DFT results

| crystal | space group | system | theory | remark | result | experiment |
|---|---|---|---|---|---|---|
| R8 Ge | - | Mn_{Ge} (site 1 of 2), doped with 2.5% manganese and biaxially strained by +2.4% in the (0001) plane | PBE | - | density of states within about 0.4 eV of the Fermi energy 0.231 states/eV per atom; spin polarization near the Fermi level 5.86 %; net spin magnetization integrated over the cell 3.466 μB; largest atomic spin magnetic moment 3.378 μB | - |
| Nb3Se2S4 | P1, No. 1 | - | r²SCAN | doubtful | density of states within about 0.4 eV of the Fermi energy 0.668 states/eV per atom | - |
| Ag10Cu2Sn3Sb | Pm, No. 6 | neutral Vac_{Ag} (site 7 of 10), 32-atom simulation cell | revPBE | - | density of states within about 0.4 eV of the Fermi energy 0.288 states/eV per atom | - |
| α-ThSi2-type LaSi2 | I4_1/amd, No. 141 | - | PBE | - | density of states within about 0.4 eV of the Fermi energy 0.497 states/eV per atom | - |
| Ti2CN | I41/amd | B substituting for C, 25% B | PBE | - | density of states within about 0.4 eV of the Fermi energy 0.291 states/eV per atom | - |
| PbFe2ZrO6 | R3, No. 146 | neutral Pb_{Fe} (site 2 of 2), 30-atom simulation cell | PBEsol+U | not the ground state | density of states within about 0.4 eV of the Fermi energy 0.158 states/eV per atom; spin polarization near the Fermi level 65.15 %; net spin magnetization integrated over the cell 23.96 μB; largest atomic spin magnetic moment 4.256 μB | - |
| Cr3Si-type Nb3Al | - | - | LDA | - | density of states within about 0.4 eV of the Fermi energy 1.257 states/eV per atom | - |
| YNbC2 | R-3m, No. 166 | - | PBEsol | - | density of states within about 0.4 eV of the Fermi energy 0.198 states/eV per atom | - |
| ordered Si0.875Ge0.125 | R3, No. 146 | Ga_{Ge}, substituted fraction x = 1/4 | r²SCAN | - | density of states within about 0.4 eV of the Fermi energy 0.106 states/eV per atom | - |
| Hf2TiCN2 | Imm2, No. 44 | neutral C_{N} (site 2 of 2), 30-atom simulation cell | r²SCAN | - | density of states within about 0.4 eV of the Fermi energy 0.281 states/eV per atom | - |
| Co3Fe | Pm-3m, No. 221 | - | PBEsol | - | density of states within about 0.4 eV of the Fermi energy 1.188 states/eV per atom; spin polarization near the Fermi level -38.70 %; largest atomic spin magnetic moment 2.512 μB | - |
| InGaNAs | Pmm2, No. 25 | with -2% equibiaxial strain parallel to (100) in the ordered crystal's frame | rSCAN | - | density of states within about 0.4 eV of the Fermi energy 0.138 states/eV per atom | - |
| SrAg2Si2 | I4/mmm, No. 139 | neutral Ag_{Si}, 25-atom simulation cell | PBEsol | - | density of states within about 0.4 eV of the Fermi energy 0.334 states/eV per atom | - |
| hcp Ni | - | - | r²SCAN | - | density of states within about 0.4 eV of the Fermi energy 1.443 states/eV per atom; spin polarization near the Fermi level -80.14 %; largest atomic spin magnetic moment 0.805 μB | Ni (Fm-3m): ordered moment 0.62 μB (for Ni, neutron scattering) |
| NbWS3Se | - | Cl_{Se} in a sheet, 25% Cl-doped | LDA | - | density of states within about 0.4 eV of the Fermi energy 0.406 states/eV per atom | - |
| rhombohedral Sb | - | Ge_{Sb}, substituted fraction x = 1/32 | PBEsol | - | density of states within about 0.4 eV of the Fermi energy 0.277 states/eV per atom | - |
| TaW6Mo | R-3m, No. 166 | - | r²SCAN | - | density of states within about 0.4 eV of the Fermi energy 0.362 states/eV per atom | - |
| Pt2LiAg3H4 | C2, No. 5 | - | PBEsol | - | density of states within about 0.4 eV of the Fermi energy 0.139 states/eV per atom | - |
| ordered Zr0.5Ti0.5PdSi2 | Pm, No. 6 | - | r²SCAN | - | density of states within about 0.4 eV of the Fermi energy 0.334 states/eV per atom | - |
| CaNi2Si | P6_3/mmc, No. 194 | Cu_{Ni}, substituted fraction x = 1/16 | PW91 | - | density of states within about 0.4 eV of the Fermi energy 0.530 states/eV per atom | - |
| Mo6IrPt | Pm-3 | - | PBE | - | density of states within about 0.4 eV of the Fermi energy 1.099 states/eV per atom | - |
| MoCoB | P-62m, No. 189 | - | PBE | - | density of states within about 0.4 eV of the Fermi energy 0.820 states/eV per atom; spin polarization near the Fermi level -5.72 %; largest atomic spin magnetic moment 0.191 μB | - |
| CdBe4Au3 | R3, No. 146 | Zn_{Be} (13-fold site), 12.5% Zn-doped | PBE | - | density of states within about 0.4 eV of the Fermi energy 0.217 states/eV per atom | - |
| CuGaS2 | P3m1 | neutral Cu vacancy, under -4.5% of biaxial strain in the (0001) plane, 36-atom cell | WC | doubtful: the average over energy may be far from the value at the Fermi level itself, and can even change the other way | density of states within about 0.4 eV of the Fermi energy 0.137 states/eV per atom | - |
| SiSn | R-3m | Ga substituting for Si, 1 in 14 | PBEsol | - | density of states within about 0.4 eV of the Fermi energy 0.211 states/eV per atom | - |
| Ti2RuAl3 | I-4m2, No. 119 | Ge_{Al} (next to 6 Al and 6 Ti), 8.33% Ge-doped | WC | - | density of states within about 0.4 eV of the Fermi energy 0.539 states/eV per atom | - |
| InBP2 | R3m, No. 160 | Zn_{In}, substituted fraction x = 1/7 | PBE | - | density of states within about 0.4 eV of the Fermi energy 0.127 states/eV per atom | - |
| AlVC2 | P3m1, No. 156 | with +2% equibiaxial strain parallel to (0001) in the ordered crystal's frame | PBEsol | - | density of states within about 0.4 eV of the Fermi energy 0.355 states/eV per atom | - |
| cubic Laves phase Au2Bi | - | - | r²SCAN | doubtful | density of states within about 0.4 eV of the Fermi energy 0.214 states/eV per atom | - |
| NbSnTe4 | P2/m, No. 10 | - | LDA | - | density of states within about 0.4 eV of the Fermi energy 0.520 states/eV per atom | - |
| TaW2Mo2C5 | P3m1, No. 156 | - | r²SCAN | - | density of states within about 0.4 eV of the Fermi energy 0.284 states/eV per atom | - |
| ordered SnSSe0.25Te0.75 | Cm, No. 8 | - | PBE | - | density of states within about 0.4 eV of the Fermi energy 0.230 states/eV per atom | - |